DFT results

tungsten(VI) oxide in P-42$_1$m, No. 113, +1.5% equibiaxial strain in (001)
functional: GGA-PBE
volume per atom: 14.4 Å³/atom
measured: unstrained WO3 (P21/c): volume = 13.22 Å³/atom (diffraction)

ilmenite-type SnMnO$_3$, at 2.5 GPa
functional: GGA-PBEsol
net magnetic moment μ: 0.00 Bohr magnetons per atom

CsCl-type CsAu in Pm-3m, +2.4% uniaxial strain along [001], other dimensions held
functional: GGA-PBE
remark: without LO-TO splitting
highest phonon wavenumber at q = 0 (without LO–TO splitting): 44 cm-1

Hf$_3$ZrO$_8$ in Pmm2, No. 25, +2% strain applied along the [010] axis
functional: GGA-PBE
total energy per atom referenced to zero strain: 2.824 meV/atom
uniaxial stress (+ tensile, − compressive): 4.105 GPa

Ga$_2$NP in P3m1, No. 156
functional: GGA-PBE
volume per atom: 16.1 Å³/atom

Hg$_2$SSe in P3m1, No. 156, +2% strain applied along the [0001] axis
functional: GGA-PBEsol
total energy per atom referenced to zero strain: 2.091 meV/atom
uniaxial stress (+ tensile, − compressive): 1.286 GPa

Li4RuIrO6 in C2, +2.4% biaxial strain in the (010) plane
functional: HSE06
net magnetic moment μ: 0.25 Bohr magnetons per atom

wurtzite-derived zinc silicon nitride, at 5 GPa
functional: LDA
effective mass of electrons: 0.37 m_0